Simulation summary

CsAgO2 [Pmmm]
functional: PBEsol
remark: without LO-TO splitting
maximum zone-center phonon frequency (no LO-TO splitting): 551 cm^-1

TaPd6Sn [P4/mmm]
functional: r2SCAN
wavenumber of the lowest-lying optical phonon at the Brillouin zone centre (negative if imaginary): 87.03 cm^-1

MoNb2CN2 [I4/mmm]
functional: HISS
V/N: 10.5 Å^3/atom

Zr2Ni2Si [Immm]
functional: HSE06
computed E_g: 0.00 eV

FePd [Fddd]
functional: LAK
total magnetic moment per atom: 1.74 μB per atom
experiment: Fe0.5Pd0.5 (alloy, Fm-3m): saturation moment per atom 1.604 μB

strontium disulfide [C2/c]
functional: PBEsol
remark: doubtful
ε(0): 10.4

CsRbIn2Br6 [Cm]
functional: MS0
average electron effective mass: 1.37 mₑ

TaWSe2Te2 [P3m1], -1% biaxial strain parallel to (0001)
functional: LDA
DOS near E_F (about ±0.2 eV): 0.525 states/eV per atom

CuAgCdSnS4 [I-4]
functional: PBEsol
V/N: 22.2 Å^3/atom

YPt4Ag [F-43m]
functional: r2SCAN
enthalpy of formation: -0.79 eV atom⁻¹

SrGaPO [P3m1]
functional: r2SCAN
volumetric mass density: 4.313 g/cc
nearest-neighbor distance averaged over all atoms: 2.144 Å
a-axis lattice constant: 3.902 Å
c-axis lattice parameter: 5.966 Å

KTlSn2Br6 [R3]
functional: HSE06
V/N: 40.5 Å^3/atom

Au3Pd [P63/mmc]
functional: r2SCAN
DOS near E_F (about ±0.2 eV): 0.297 states/eV per atom

Ca2SnSe3 [P-3m1]
functional: PBEsol
remark: doubtful: it relaxed to a cell whose proportions differ from the given one's by over 8%
V/N: 25.9 Å^3/atom

Ti6Ru2CoNiCu2 [I4mm]
functional: HSE12
remark: doubtful: the cell and its end members may not have kept one structure
enthalpy of mixing ΔH_mix from the P4mm end members Ti3RuCoCu and Ti3RuNiCu: -0.463 meV/atom

CrB-type YCo [Cmcm]
functional: optB86b-vdW
computed E_g: 0.00 eV

BaSrMoWO8 [I-4m2]
functional: r2SCAN
enthalpy of formation: -2.77 eV atom⁻¹

RuIr3 [Pmmm]
functional: LDA
enthalpy of formation: -0.02 eV atom⁻¹

SrLaAu2Sb2 [P-3m1]
functional: PET-MAD-S 1.6 (machine-learned potential)
elastic constant C44: 26.96 GPa
Poisson's ratio from the Hill-averaged bulk and shear moduli: 0.297
v_L (polycrystal): 3.206 km s⁻¹
polycrystalline transverse sound velocity: 1.723 km s⁻¹
Debye temperature from elastic constants: 189.5 K

Y2AlSi2 [Immm]
functional: MS2
DOS near E_F (about ±0.2 eV): 0.448 states/eV per atom

TaNb2Al [P4/mmm]
functional: r2SCAN
V/N: 17.4 Å^3/atom

rhombohedral barium metatitanate, uniaxial strain ε = +1.5% along [11-20]
functional: SevenNet-l3i5 (machine-learned potential)
V/N: 13.6 Å^3/atom
experiment: unstrained BaTiO3 (R3m): volume 12.83 Å³/atom (diffraction)

NiCo2Pt [P4/mmm]
functional: HSE06
bulk elastic modulus: 157 GPa

Cu2CdZrS2Se2 [Fmm2]
functional: PBEsol
enthalpy of formation: -0.66 eV atom⁻¹